Simulation summary

When cadmium pyrophosphate (Cd2P2O7) (#12) (in the unit cell of Cd2V2O7) is calculated with HSE, the calculated min. direct gap is 4.170 eV.
When Sr2HfRuO6 (I4/m) (+2% biaxial strain in the (100) plane, other dimensions held) is calculated with GGA-PBE, the density of states N(E) averaged over approximately E_F ± 0.2 eV is 0.295 states/eV per atom, the spin polarization ratio near the Fermi energy is -99.24 %, the maximum atom-resolved spin moment is 1.406 Bohr magnetons and the ⟨σ_∥⟩ (tension positive) is 7.111 GPa.
When InGaCu2O4 (#164) is calculated with r²SCAN (remark: doubtful), the m_h* (harmonic average over directions) is 3.085 m_0.
When TaAgCs2S4 (#70) (under uniaxial strain of +1% in the [001] direction) is calculated with GGA-PBEsol, the E(ε) − E(0) is 0.111 meV atom⁻¹ and the applied uniaxial stress (σ > 0 for tension) is 0.179 GPa.
We ran LDA on lanthanum oxide (La2O3) (#164) (ε_biax = -1.2% in the (10-10) plane) and found that its cell length c is 5.877 Å, its mass density is 7.032 g cm⁻³, its average nearest-neighbour interatomic distance is 2.394 Å, its shortest O nearest-neighbour distance is 2.334 Å, its maximum first-shell bond length around oxygen is 2.716 Å and its out-of-plane strain ε_⊥ for the (10-10) orientation is 1.383 %. In experiments on unstrained La2O3 (P-3m1), the density is 6.51 g/cm³ (theoretical full density). In experiments on unstrained La2O3 (hexagonal, P-3m1), a = 3.938, c = 6.142 Å.
We ran LDA on WNbS4 (#187) and found that its formation energy per atom is -1.14 eV atom⁻¹.
We ran GGA-PBEsol on RbNb2O5 (Cmmm) and found that its formation energy per atom is -2.61 eV atom⁻¹.
When MnSrSO2 (#123) is calculated with r²SCAN (remark: doubtful: it includes the strain energy of another functional's geometry), the formation energy per atom is -1.83 eV atom⁻¹.
We ran r2SCAN+rVV10 on SnGeSb2Te5 (#160) (ε_biax = -2.4% in the (0001) plane) and found that its out-of-plane strain ε_⊥ for the (0001) orientation is 2.464 %.
We ran SevenNet-0 (machine-learned potential) on NbTaS5 (#107) and found that its formation energy per atom is -0.60 eV atom⁻¹.
We ran r²SCAN on GeSi5 (Imm2) (remark: doubtful) and found that its m_e* is 0.27 m_0.
We ran r²SCAN on ZrSi4GeN8 (#82) (ε_biax = -0.8% in the (001) plane) and found that its calculated min. direct gap is 3.018 eV.
We ran GW (G0W0 from PBE) on ordered Mg0.25Zn0.75O (#156) (under uniaxial strain of +2% in the [0001] direction) and found that its calculated band gap is 2.46 eV. When Mg0.25Zn0.75O (alloy, P63mc) is measured, the band gap is 3.83 eV (film, optical absorption).
We ran PET-MAD-S 1.6 (machine-learned potential) on SnBaCs2I6 (#83) (ε_biax = +0.5% in the (001) plane) and found that its E(ε) − E(0) is 0.220 meV atom⁻¹ and its ⟨σ_∥⟩ (tension positive) is 0.136 GPa.
We ran PW91 on thallium tetrafluoroaluminate (TlAlF4) (#140) (ε_biax = +0.75% in the (110) plane) and found that its calculated band gap is 4.17 eV.
When In6Mn3La (#11) is calculated with GGA-PBE, the maximum atom-resolved spin moment is 3.310 Bohr magnetons.
We ran GGA-PBE on ordered Zn0.25Cd0.75Se (#215) and found that its a-axis length is 6.083 Å, its mass density is 5.300 g cm⁻³ and its average nearest-neighbour interatomic distance is 2.572 Å.
We ran EAM (force field) on Ni5Ti3 (#229) (remark: without LO-TO splitting) and found that its maximum zone-center phonon frequency (no LO-TO splitting) is 337 cm-1.
When titanium dioxide (TiO2) (#60) (in the unit cell of GeO2) is calculated with GGA-PBEsol, the calculated min. direct gap is 2.636 eV. Measurements on unstrained TiO2 (anatase, I41/amd) find a smallest direct gap of 3.5 eV.
We ran PET-OMat-S (machine-learned potential) on WZrTi2Si4 (#6) (remark: without LO-TO splitting) and found that its maximum zone-center phonon frequency (no LO-TO splitting) is 440 cm-1.
We ran GGA-PBEsol on sillimanite (Al2SiO5) (ε_biax = +1.6% in the (100) plane) and found that its m_e* is 0.41 m_0.
When 1T-platinum ditelluride (+2% biaxial strain parallel to (10-10), zero out-of-plane strain) is calculated with rev-vdW-DF2 (remark: doubtful), the mean magnitude of the group velocity on the Fermi surface is 4.832 10⁵ m/s.
When ordered MoS0.5Se1.5 (#31) (ε_biax = -1.6% in the (001) plane) is calculated with rev-vdW-DF2, the m_h* (harmonic average over directions) is 1.094 m_0, the E(ε) − E(0) is 7.662 meV atom⁻¹ and the ⟨σ_∥⟩ (tension positive) is -3.803 GPa.
When AlW3C2 (#194) (+1.12% shear, axes [11-20] and [0001]) is calculated with PET-OMAD-S (machine-learned potential), the E(ε) − E(0) is 0.568 meV atom⁻¹ and the shearing stress is 1.332 GPa.